Simulation summary

1. HfZr3 in P-6m2, neutral Zr vacancy (next to 12 Zr), 36-atom cell: LAK density of states within about 0.4 eV of the Fermi level 0.799 states/eV per atom
2. Co3NiSi8 in Pm-3m, Al substituting for Si, 1 in 16: PBEsol density of states within about 0.4 eV of the Fermi level 0.308 states/eV per atom
3. CuAl2-type chromium diantimonide in I4/mcm: AM05 density of states within about 0.4 eV of the Fermi level 0.665 states/eV per atom, spin polarisation near the Fermi level 19.49 %, largest spin moment on one atom 2.121 μB; vs lab value: CrSb2 (orthorhombic marcasite, Pnnm): ordered moment 1.9 μB (for Cr, neutron diffraction)
4. CuAl7 in C2/m, neutral Cu-on-Al antisite (site 2 of 4), 32-atom cell: r2SCAN density of states within about 0.4 eV of the Fermi level 0.356 states/eV per atom
5. RuCo₂AgAl₄ in R3̄m, Au_Co, 1 in 8: PW91 density of states within about 0.4 eV of the Fermi level 0.483 states/eV per atom, spin polarisation near the Fermi level -13.63 %, net spin moment of the cell 2.902 μB, largest spin moment on one atom 0.459 μB
6. RuCu₄Al₁₀ in R3̄m: PBE density of states within about 0.4 eV of the Fermi level 0.340 states/eV per atom
7. α-TiPt: PBEsol density of states within about 0.4 eV of the Fermi level 1.009 states/eV per atom
8. L10 CuNi in P4/mmm: PBE (remark: doubtful) density of states within about 0.4 eV of the Fermi level 1.103 states/eV per atom
9. Ag₁₀Cu₂Sn₃Sb in Pm, neutral v_Ag (site 6 of 10), 32-atom cell: r2SCAN density of states within about 0.4 eV of the Fermi level 0.275 states/eV per atom
10. HfNbO₄ in Pmmn: PBE (remark: doubtful) density of states within about 0.4 eV of the Fermi level 0.514 states/eV per atom
11. TaMo in Cmmm, neutral Mo vacancy, 32-atom cell: PBEsol density of states within about 0.4 eV of the Fermi level 0.786 states/eV per atom
12. Mo₃Ag in P2/m: PBEsol density of states within about 0.4 eV of the Fermi level 0.787 states/eV per atom
13. TaWS₄, 2D slab: revPBE density of states within about 0.4 eV of the Fermi level 0.404 states/eV per atom
14. Ru₂Cl₃Br₃ in Pm: r2SCAN (remark: doubtful) density of states within about 0.4 eV of the Fermi level 0.547 states/eV per atom
15. Hf₃TiN₄ in Pm3̄m: PBE density of states within about 0.4 eV of the Fermi level 0.378 states/eV per atom
16. TaIrSi in Pnma: MS2 density of states within about 0.4 eV of the Fermi level 0.305 states/eV per atom
17. Mg₂AlB₆ in P6/mmm, neutral v_B (site 1 of 2), 36-atom cell: PBEsol density of states within about 0.4 eV of the Fermi level 0.179 states/eV per atom
18. WTiC₂ in P6̄m2, neutral v_Ti, 32-atom cell: r2SCAN density of states within about 0.4 eV of the Fermi level 0.316 states/eV per atom
19. TaMoS₄ in P6̄m2, As_S (next to 3 Ta), under -1.2% of biaxial strain in the (0001) plane, 6.25% As: LDA density of states within about 0.4 eV of the Fermi level 0.372 states/eV per atom
20. LaRu2Si2 in I4/mmm, neutral Ru vacancy, 25-atom cell: PBE density of states within about 0.4 eV of the Fermi level 0.576 states/eV per atom
21. Co₃FeNi₂P₄ in Pm: PBE density of states within about 0.4 eV of the Fermi level 0.403 states/eV per atom, spin polarisation near the Fermi level -20.54 %, largest spin moment on one atom 0.634 μB
22. SnGe2 in P3m1: PBE+D3(BJ) density of states within about 0.4 eV of the Fermi level 0.088 states/eV per atom
23. Hf₃Ti₂Ga₃ in P6₃/mcm: r2SCAN density of states within about 0.4 eV of the Fermi level 0.631 states/eV per atom, spin polarisation near the Fermi level -8.65 %, largest spin moment on one atom 0.556 μB
24. thorium monophosphide in Pm3̄m: PBEsol density of states within about 0.4 eV of the Fermi level 0.669 states/eV per atom, shear modulus (Hill average) 51.99 GPa, Young's modulus (Hill average) 135.6 GPa, elastic constant C11 217.8 GPa, elastic constant C12 63.84 GPa, elastic constant C44 39.79 GPa
25. Ti₂CdPb in I4/mmm, neutral Cdᵢ, 32-atom cell: PBE density of states within about 0.4 eV of the Fermi level 0.955 states/eV per atom
26. ZrTi₂C₃ in P3̄m1, P_C (next to 3 Ti and 3 Zr), 1 in 12: r2SCAN density of states within about 0.4 eV of the Fermi level 0.177 states/eV per atom
27. TaW₃GeSi₇ in Cm, Ti_W (site 1 of 3), 16.7% Ti: r2SCAN density of states within about 0.4 eV of the Fermi level 0.224 states/eV per atom
28. HfZrN₂ in R3̄m: PBEsol density of states within about 0.4 eV of the Fermi level 0.318 states/eV per atom
29. lanthanum cuprate in Fmmm: PBE density of states within about 0.4 eV of the Fermi level 0.173 states/eV per atom
30. zirconium nitride in I4/mmm: PBE density of states within about 0.4 eV of the Fermi level 0.335 states/eV per atom, Drude plasma energy (mean over directions) 8.660 eV, Drude plasma energy (in the basal plane) 8.666 eV, Drude plasma energy (along c) 8.646 eV, resistivity times mean free path, ρλ (mean over directions) 6.795 10⁻¹⁶ Ω m², resistivity times mean free path, ρλ (in the basal plane) 6.784 10⁻¹⁶ Ω m²; vs lab value: ZrN (Fm-3m): plasma energy 8.07 eV (film, 295 K, Drude-Lorentz fit to published optical spectra), plasma energy 7.35 eV (film, 295 K, Drude-Lorentz fit to published optical spectra), plasma energy 7.66 eV (film, 295 K, Drude-Lorentz fit to published optical spectra)
31. TaNbC₂ in P4/mmm: r2SCAN density of states within about 0.4 eV of the Fermi level 0.328 states/eV per atom, energy of mixing from TaC and NbC in the Fm-3m structure -1.551 meV/atom
32. Sn₂GeSi₅ in R3m, neutral Si_Ge, 32-atom cell: PBEsol density of states within about 0.4 eV of the Fermi level 0.082 states/eV per atom